* (11-20)-oriented trigonal In2CS surface (P3m1), t_film = 7.6 Å: LDA ionization energy 5.30 eV
* In3P2Sb (Imm2), (100) surface, 8.7 Å film: PBE+D4 ionization energy 4.94 eV
* (11-20)-oriented trigonal In2AlAsSb2 surface (P3m1), t_film = 6.7 Å: GGA-PBE ionization energy 4.85 eV
* ordered Cd0.5Hg0.5Te, (11-20)-oriented slab, thickness ≈ 9 Å, indexed as {110} in the underlying cubic cell: HSE ionization energy 5.51 eV
* monoclinic InS (C2/m), nanosheet, number of layers: 2: PBE+D3(BJ) ionization energy 5.81 eV
* AlN (Fm-3m), (110) surface, 21.5 Å film: HSE ionization energy 5.41 eV; vs experiment: AlN (P63mc): ionisation energy 9.5 eV (air-exposed epitaxial film, unchanged after sputter and anneal, synchrotron ARUPS)
* (010)-oriented orthorhombic Lu2Se3 surface (Immm), t_film = 5.5 Å: PBE0@PBE ionization energy 6.72 eV
* Ti4N4Cl3Br (Fmm2), sheet, 2 layers: vdW-DF2 (remark: doubtful) ionization energy 6.85 eV
* (010)-oriented monoclinic Al6AsP2Sb3 surface (Cm), t_film = 12.4 Å: GGA-PBE ionization energy 4.75 eV
* (110)-oriented GaSb-I surface, t_film = 17.1 Å: LDA ionization energy 4.63 eV; vs experiment: ionisation energy 4.91 eV ((110) face)
* (001)-oriented monoclinic In2O3 surface (C2/m), t_film = 13.2 Å: vdW-DF2 ionization energy 6.77 eV; vs experiment: In2O3 (Ia-3): ionisation energy 8.15 eV
* (11-20)-oriented rhombohedral ordered Sn0.25Si0.75 surface (R3m), H-capped slab of thickness 8.1 Å: HSE06@PBE ionization energy 4.99 eV